First-principles data

With GGA-PBE, we obtain for Sr(IO3)2 (strontium iodate) in P2_1 an average volume per atom of 21.0 A^3/atom. Experiment gives Sr(IO3)2 (P-1) a volume of 16.06 Å³/atom (296 K, diffraction).
Calculations on LaMn2N2 in I4/mmm with r²SCAN yield an average volume per atom of 13.1 A^3/atom.